Within DFT (r2SCAN), HfPdAg in I4mm, No. 107 (+1% [110] uniaxial strain) is found to have an electronic DOS in a window of about ±0.2 eV centered on the Fermi energy of 0.341 states/eV per atom, a mean Fermi speed of 5.699 10⁵ m/s, an energy difference ΔE with respect to the unstrained lattice of 1.177 meV atom⁻¹ and a longitudinal stress in uniaxial tension (+) or compression (−) of 2.284 GPa.
Within BEEF-vdW, Mn4GaC2As in P-6m2, No. 187 (NSP calculation) is found to have an electronic DOS in a window of about ±0.2 eV centered on the Fermi energy of 1.178 states/eV per atom and an energy relative to the FM-initialized state of 217.0 meV per Mn atom.
Sn3S5Te in P3m1, No. 156 (with the lattice vectors of Zr3S5Te) was studied in HSE06+D3(BJ), where its electronic DOS in a window of about ±0.2 eV centered on the Fermi energy equals 0.102 states/eV per atom.
Within vdW-DF3-opt1, La6InGe2 in P-62m, No. 189 is found to have an electronic DOS in a window of about ±0.2 eV centered on the Fermi energy of 1.172 states/eV per atom.
Sr2Ag2CoO2Se2 in I4/mmm, No. 139 was studied in SOGGA11, where its electronic DOS in a window of about ±0.2 eV centered on the Fermi energy equals 0.553 states/eV per atom, its spin polarization P close to the Fermi level equals -86.67 % and its maximum site-projected spin moment equals 2.074 Bohr magnetons. When Sr2Ag2CoO2Se2 (I4/mmm) is measured, the ordered moment is 3.7 μB (for Co, 5 K, powder neutron diffraction).
Within DFT (PBEsol), SmScSi in I4/mmm, No. 139 (-1.2% (100) biaxial strain) is found to have an electronic DOS in a window of about ±0.2 eV centered on the Fermi energy of 3.878 states/eV per atom, a spin polarization P close to the Fermi level of 90.48 %, a maximum site-projected spin moment of 5.467 Bohr magnetons, an energy difference ΔE with respect to the unstrained lattice of 1.612 meV atom⁻¹ and a mean in-plane stress (negative in compression) of -1.369 GPa.
Within SCAN, NaLaRu2O6 in P4/mmm, No. 123 is found to have an electronic DOS in a window of about ±0.2 eV centered on the Fermi energy of 0.180 states/eV per atom, a spin polarization P close to the Fermi level of -91.95 % and a maximum site-projected spin moment of 1.371 Bohr magnetons.
Within rMS-RPBEl, TaNb2Mo3 in P2/m (-0.5% biaxial strain in the (001) plane) is found to have an electronic DOS in a window of about ±0.2 eV centered on the Fermi energy of 0.649 states/eV per atom.
Within DFT (r2SCAN), U2Hf in P6/mmm, No. 191 is found to have an electronic DOS in a window of about ±0.2 eV centered on the Fermi energy of 1.557 states/eV per atom and a mean Fermi speed of 2.267 10⁵ m/s.
Within DFT (PBEsol), Ni6AgCu in C2/m, No. 12 is found to have an electronic DOS in a window of about ±0.2 eV centered on the Fermi energy of 1.315 states/eV per atom, a spin polarization P close to the Fermi level of -69.65 % and a maximum site-projected spin moment of 0.545 Bohr magnetons.
Cu3Ni3Sn2 in Pm, No. 6 (+2.4% (010) biaxial strain) was studied in r²SCAN-L, where its electronic DOS in a window of about ±0.2 eV centered on the Fermi energy equals 0.513 states/eV per atom.
Zr5Ru4Co in P4/mmm, No. 123 was studied in vdW-DF, where its electronic DOS in a window of about ±0.2 eV centered on the Fermi energy equals 0.484 states/eV per atom.
Within SCAN, AlB3N3Sb in P-6m2, No. 187 (with the lattice vectors of AlB3N3As) is found to have an electronic DOS in a window of about ±0.2 eV centered on the Fermi energy of 0.102 states/eV per atom.
Within DFT (r2SCAN), AsTe in Fm-3m (-0.5% uniaxial strain along [001]) is found to have an electronic DOS in a window of about ±0.2 eV centered on the Fermi energy of 0.478 states/eV per atom, a mean Fermi speed of 15.93 10⁵ m/s, an energy difference ΔE with respect to the unstrained lattice of 0.244 meV atom⁻¹ and a longitudinal stress in uniaxial tension (+) or compression (−) of -0.665 GPa.
Au6NiBi in P4/mmm, No. 123 was studied in AM05, where its electronic DOS in a window of about ±0.2 eV centered on the Fermi energy equals 0.393 states/eV per atom.
Pt3Mn4 in R3, No. 146 was studied in DFT (r2SCAN) (remark: not the ground state), where its electronic DOS in a window of about ±0.2 eV centered on the Fermi energy equals 0.585 states/eV per atom, its spin polarization P close to the Fermi level equals -41.75 % and its maximum site-projected spin moment equals 4.082 Bohr magnetons.
Y2PdZn in P4/mmm, No. 123 was studied in hybrid DFT (HSE06), where its electronic DOS in a window of about ±0.2 eV centered on the Fermi energy equals 0.489 states/eV per atom, its mean Fermi speed equals 5.465 10⁵ m/s, its arithmetic mean of the Voigt and Reuss shear moduli equals 35.40 GPa, its E_Hill equals 91.81 GPa, its elastic stiffness c11 equals 128.4 GPa and its elastic stiffness c12 equals 51.15 GPa.
CoPtNiSi3 in Pmm2, No. 25 was studied in r²SCAN+rVV10, where its electronic DOS in a window of about ±0.2 eV centered on the Fermi energy equals 0.515 states/eV per atom.
CrMn2Pt in Fm-3m (on the lattice of CrMn2Co) was studied in MS-PBEl (remark: doubtful), where its electronic DOS in a window of about ±0.2 eV centered on the Fermi energy equals 0.536 states/eV per atom, its mean Fermi speed equals 3.300 10⁵ m/s, its spin polarization P close to the Fermi level equals 63.03 % and its maximum site-projected spin moment equals 3.540 Bohr magnetons.
Within DFT (r2SCAN), W2RuCo5 in Amm2, No. 38 (+1.5% [010] uniaxial strain) is found to have an electronic DOS in a window of about ±0.2 eV centered on the Fermi energy of 0.857 states/eV per atom, an energy difference ΔE with respect to the unstrained lattice of 3.428 meV atom⁻¹ and a longitudinal stress in uniaxial tension (+) or compression (−) of 6.002 GPa.
CrB-type manganese monoboride (+3% equibiaxial strain in (001), other strain components zero) was studied in hybrid DFT (HSE06), where its electronic DOS in a window of about ±0.2 eV centered on the Fermi energy equals 0.269 states/eV per atom, its spin polarization P close to the Fermi level equals -17.92 % and its maximum site-projected spin moment equals 2.858 Bohr magnetons.
Within r²SCAN+rVV10, Cd2SnCuSe4 in Imm2, No. 44 is found to have an electronic DOS in a window of about ±0.2 eV centered on the Fermi energy of 0.277 states/eV per atom.
Within rev-vdW-DF2, PtAlIn in P4/nmm, No. 129 (+0.75% [100] uniaxial strain) is found to have an electronic DOS in a window of about ±0.2 eV centered on the Fermi energy of 0.392 states/eV per atom, an energy difference ΔE with respect to the unstrained lattice of 0.394 meV atom⁻¹ and a longitudinal stress in uniaxial tension (+) or compression (−) of 0.714 GPa.
Within LDA+U, CrWO3 in R-3c is found to have an electronic DOS in a window of about ±0.2 eV centered on the Fermi energy of 0.531 states/eV per atom, a spin polarization P close to the Fermi level of 7.52 % and a maximum site-projected spin moment of 4.089 Bohr magnetons.
PtAuSe2 in P2/m, No. 10 was studied in hybrid DFT (HSE06), where its electronic DOS in a window of about ±0.2 eV centered on the Fermi energy equals 0.122 states/eV per atom.
Within vdW-DF-C09, NiAg2CuAl4 in P3m1 is found to have an electronic DOS in a window of about ±0.2 eV centered on the Fermi energy of 0.200 states/eV per atom.
TaCr2CN2 in P3m1, No. 156 was studied in DFT (LDA), where its electronic DOS in a window of about ±0.2 eV centered on the Fermi energy equals 0.361 states/eV per atom.
AuCu3-type UPb3 was studied in hybrid DFT (HSE06) (remark: not the ground state; doubtful: the cell isn't fully relaxed), where its electronic DOS in a window of about ±0.2 eV centered on the Fermi energy equals 1.230 states/eV per atom, its spin polarization P close to the Fermi level equals 56.34 %, its arithmetic mean of the Voigt and Reuss shear moduli equals 17.43 GPa, its E_Hill equals 47.77 GPa, its elastic stiffness c11 equals 79.64 GPa and its elastic stiffness c12 equals 52.19 GPa.
Within DFT (LDA), TiPt2S3Se3 in P3m1, No. 156 (-0.8% (0001) biaxial strain) is found to have an electronic DOS in a window of about ±0.2 eV centered on the Fermi energy of 0.136 states/eV per atom.
Within DFT (PBEsol), Zr2Mn3Al in R-3m (at 5 GPa) is found to have an electronic DOS in a window of about ±0.2 eV centered on the Fermi energy of 0.992 states/eV per atom.
Zr4InSiC2 in P-6m2, No. 187 was studied in WC, where its electronic DOS in a window of about ±0.2 eV centered on the Fermi energy equals 0.361 states/eV per atom.
Ti4AuZn3 in P4/mmm was studied in r²SCAN+SOC, where its electronic DOS in a window of about ±0.2 eV centered on the Fermi energy equals 1.089 states/eV per atom.